Calculated properties

HISS predicts that InGa$_3$AlSb$_5$ in R3m, #160 (+2% (0001) biaxial strain) has a calculated E$_g$^dir of 0.635 eV, an energy relative to the unstrained structure of 9.328 meV atom⁻¹ and an average in-plane stress (σ$_{xx}$ + σ$_{yy}$)/2 (tensile > 0) of 2.453 GPa.

r²SCAN predicts that KYSe$_2$ in P$\bar{3}$m1, #164 has a calculated E$_g$^dir of 2.958 eV.

PBEsol0 gives BaPdO$_3$ in C2/m, #12 a calculated E$_g$^dir of 4.153 eV.

HSE06+D3(BJ) predicts that Y2H2SeS3 in Pm (-0.75% uniaxial strain along [010]) has a calculated E$_g$^dir of 3.050 eV, an energy relative to the unstrained structure of 0.297 meV atom⁻¹ and a longitudinal stress in uniaxial tension (+) or compression (−) of -0.607 GPa.

DD-RSH-CAM predicts that NaCa$_2$AsO in P4/mmm, #123 has a calculated E$_g$^dir of 1.868 eV.

GW (G0W0 from HSE06) predicts that AgGaGeSe4 in I-4 (+2.4% uniaxial strain along [100]) has a calculated E$_g$^dir of 2.565 eV. Experiment gives unstrained Ag0.5Ga0.5Ge0.5Se2 (alloy, I-42d) a band gap of 2.01 eV (UV-Vis diffuse reflectance).

AM05 gives MgPb$_2$SnS$_4$ in C2/m, #12 a calculated E$_g$^dir of 0.659 eV.

GFN1-xTB (tight binding) predicts that AlB$_7$N$_8$ in P3m1, #156 (-1% (0001) biaxial strain) has a calculated E$_g$^dir of 0.459 eV.

LDA gives CaBiO$_2$Cl in Cmcm, #63 a calculated E$_g$^dir of 3.739 eV.

HSE06 gives GaAl$_2$As$_2$Sb in Imm2, #44 (+3.6% (010) biaxial strain) a calculated E$_g$^dir of 1.335 eV.

PBE0-1/3 predicts that HfSSe in P3m1 (-1.6% biaxial strain in the (0001) plane) has a calculated E$_g$^dir of 2.921 eV.

HSE06 predicts that α-cadmium sulfate in Pmn21 has a calculated E$_g$^dir of 5.573 eV.

M06-SX gives P$_2$SSe$_2$ in R$\bar{3}$m, #166 (cell parameters taken from As$_2$SSe$_2$) a calculated E$_g$^dir of 1.073 eV.

N12 predicts that Bi$_3$InS$_6$ in R3m, #160 (+4.5% (0001) biaxial strain) has a calculated E$_g$^dir of 0.663 eV.

LDA predicts that BaMgTl$_2$Cl$_6$ in R$\bar{3}$, #148 has a calculated E$_g$^dir of 3.641 eV.

HSE06 gives Ba2Zn2PSbF2 in P4mm a calculated E$_g$^dir of 0.592 eV and a directionally averaged hole effective mass (harmonic mean) of 0.345 m_0.

HSE06 gives Cs2BaCaZnSe4 in Cm (+2% biaxial strain in the (010) plane) a calculated E$_g$^dir of 2.534 eV.

PBEsol predicts that Ca$_4$N$_2$ClI in P$\bar{6}$m2, #187 (uniaxial strain ∥ [11$\bar{2}$0]: -3%, transverse dimensions constant) has a calculated E$_g$^dir of 2.298 eV.

HSE06 gives AlPbO$_3$ in P$\bar{3}$1m, #162 (cell parameters taken from AlGeO$_3$) a calculated E$_g$^dir of 2.389 eV.

HSE06 predicts that RbKCa2P2 in P4mm (on the lattice of RbKCa2As2) has a calculated E$_g$^dir of 2.228 eV.

r2SCAN0 gives Cs4BeSb2 in R-3m (on the lattice of Cs4BeAs2) a calculated E$_g$^dir of 2.947 eV.

HISS predicts that LuTiSbO$_6$ in P312, #149 (cell parameters taken from LuHfSbO$_6$) has a calculated E$_g$^dir of 4.996 eV.

HSE06 gives α-MoO3 in Pnma a calculated E$_g$^dir of 0.982 eV. Experiment gives MoO3 (orthorhombic alpha-MoO3, Pnma) a smallest direct gap of 3.2 eV (nanostructure, diffuse reflectance spectroscopy).

DD-r2SCANH predicts that Ag$_2$VPO$_6$ in C2/m, #12 has a calculated E$_g$^dir of 3.947 eV.